Calculations on monoclinic InGa<sub>3</sub>AlAs<sub>2</sub>Sb<sub>3</sub> (#8) (pressurized to 3 GPa) with r2SCAN yield a calculated VBM–CBM gap of 0.75 eV.
Calculations on α-ZnP<sub>2</sub> (#96) (under biaxial strain of +2% in the (001) plane) with HSE06 yield a calculated VBM–CBM gap of 2.12 eV. In experiments on unstrained ZnP2 (P41212), the band gap is 2.22 eV (4.2 K, indirect absorption edge).
Calculations on YP5 (P21/m) (+0.8% uniaxial strain along [010]) with LDA (remark: doubtful: the gap is so narrow that the bands may be crossed or inverted) yield a calculated VBM–CBM gap of 0.06 eV.
Calculations on Mg3N2 (R-3c) with DD-PBE0 yield a calculated VBM–CBM gap of 2.39 eV. When Mg3N2 (Ia-3) is measured, the band gap is 2.8 eV.
Calculations on trigonal Li<sub>3</sub>AlGa<sub>2</sub>O<sub>6</sub> (#162) with HSE06 yield a calculated VBM–CBM gap of 6.44 eV.
Calculations on orthorhombic Al<sub>5</sub>P<sub>4</sub>Sb (#44) (with the lattice vectors of Ga<sub>5</sub>P<sub>4</sub>Sb) with HSE06 yield a calculated VBM–CBM gap of 1.16 eV.
With HSE06, we obtain for MnNi5Sn2N2 (I4/mmm) a calculated VBM–CBM gap of 0.00 eV.
Calculations on tetragonal MgLi<sub>2</sub>SiTe<sub>4</sub> (#121) (under uniaxial strain of +1% in the [100] direction) with HSE06 yield a calculated VBM–CBM gap of 2.25 eV.
Calculations on HgPbSn2Te4 (P2/m) with HSE06 yield a calculated VBM–CBM gap of 0.00 eV.
Calculations on cubic InBi (#216) with vdW-DF3-opt1 yield a calculated VBM–CBM gap of 0.00 eV.
With LDA, we obtain for tetragonal TlBiF<sub>4</sub> (#123) a calculated VBM–CBM gap of 3.45 eV.
Calculations on B2 AuMg (#221) (under biaxial strain of +0.75% in the (001) plane) with HSE12+SOC yield a calculated VBM–CBM gap of 0.00 eV.
With MN15-L, we obtain for tetragonal YRu<sub>2</sub>GeSi (#107) a calculated VBM–CBM gap of 0.00 eV.
With HISS, we obtain for Bi4Se2S (R-3m) (at 1.5 GPa) a calculated VBM–CBM gap of 0.00 eV.
Calculations on hexagonal TaTiC<sub>2</sub> (#187) with HISS yield a calculated VBM–CBM gap of 0.00 eV.
With r2SCAN, we obtain for Sr2Ir2CdSi (P4mm) a calculated VBM–CBM gap of 0.00 eV.